How well do first-principles methods describe KMo2O2(PO4)(P2O7) (C2/c)?

Volume. Experiment gives 14.18 Å³/atom (diffraction). Calculations give 14.28 Å³/atom with r²SCAN+U.